DFT results

SevenNet-l3i5 (machine-learned potential) run on HfO8Ti2Zr [Pm, no. 6] finished: volume = 11.2 Å³/atom
GGA-PBEsol run on GeO2 [C2/c, no. 15] finished: average nearest-neighbor distance at the 4-coordinate Ge site = 1.766 angstrom
Stillinger-Weber (force field) run on CdHg2S5Zn2 [Imm2, no. 44] finished: K_0 = 73 GPa
GGA-PBEsol run on HfSi4TaZr2 [Pmmm, no. 47] finished: lattice constant a = 3.791 angstrom, lattice parameter b = 4.689 angstrom, cell length c = 7.594 angstrom, density = 8.050 g cm⁻³, mean nearest-neighbor separation = 2.668 angstrom
GGA-PBEsol run on ordered Mg0.5Zn0.5O [P-4m2, no. 115], P = 5 GPa finished: volume = 11.4 Å³/atom
PET-OMat-S (machine-learned potential) run on perovskite GdO3Sc, uniaxially strained by +1.5% along [100] finished: volume = 12.9 Å³/atom; vs observed: unstrained GdO3Sc (Pnma): volume 12.47 Å³/atom (diffraction)
GGA-PBE run on hcp Al [P6_3/mmc, no. 194] (remark: without LO-TO splitting) finished: maximum zone-center phonon frequency (no LO-TO splitting) = 315 cm-1
GGA-PBEsol run on Cu3SbS3 [R3c] finished: heat of formation = -0.21 eV/atom; vs observed: Cu3SbS3 (P21/c): formation enthalpy -189.3 kJ/mol (powder, 298 K, EMF with solid electrolyte)